crystal & symmetry & system & observed & theory & remark & result \\
\hline
AgCu₃Ni₂Sn₂ & Pm & +2% (001) biaxial strain, out-of-plane dimension fixed & - & PBE & - & near-Fermi-level density of states (DOS, window half-width ≈ 0.2 eV) 0.450 states/eV per atom \\
PbSi₄C₅ & R3m & +2.4% equibiaxial strain in (0001) & - & PET-MAD-S 1.6 (machine-learned potential) & - & energy relative to the unstrained structure 19.06 meV per atom; half-trace of the in-plane stress tensor (compression negative) 10.37 GPa \\
InB₅N₆ & Cm & - & - & rev-vdW-DF2 & doubtful & harmonic mean of the directional hole effective masses 0.987 m_0 \\
Mg₆S₂Se₃Te & P3m1 & - & - & HSE06@PBE & - & computed minimum vertical band gap 2.191 eV \\
Zn₆STe₅ & Cm & - & - & HSE06@PBE & - & computed bandgap energy 1.54 eV \\
zinc-blende HfC & F-43m & - & HfC (Fm-3m): bulk modulus 242 GPa (room-temperature experiment of Brown et al. 1966) & PBE & - & bulk modulus 167 GPa \\
wurtzite AlSb & P6₃mc & +0.8% equibiaxial strain in (0001) & unstrained AlSb (zincblende, F-43m): density 4.22 g/cm³ & PBEsol & - & unit-cell parameter a 4.385 Å; cell parameter along the c axis 7.130 Å; ρ_calc 4.161 g cm⁻³; avg. NN distance rNN 2.681 Å; shortest Sb–neighbor distance in the first coordination shell 2.681 Å; maximum distance from Sb to its first-shell neighbors 2.681 Å \\
GeSi3 & R3m & +1% biaxial strain in the (0001) plane & - & HSE03 & - & computed bandgap energy 0.89 eV \\
Sc₄AlN₅ & R3̄m & +2.4% strain along [0001], no Poisson relaxation & - & PET-MAD-S 1.6 (machine-learned potential) & - & energy relative to the unstrained structure 8.684 meV per atom; uniaxial stress (tension positive) 10.72 GPa \\
Pd₂Pt₃ & I4/mmm & - & - & EAM (force field) & - & frequency of the lowest Γ-point optical mode (negative values denote imaginary frequencies) 65.73 cm⁻¹ \\
CdZnO₂ & P3m1 & -0.5% equibiaxial strain in (0001) & - & HSE06 & - & computed bandgap energy 0.94 eV \\
Cu₃Al & P4/mmm & -4.5% uniaxial strain parallel to [001] & - & PBE & - & frequency of the lowest Γ-point optical mode (negative values denote imaginary frequencies) 142.4 cm⁻¹ \\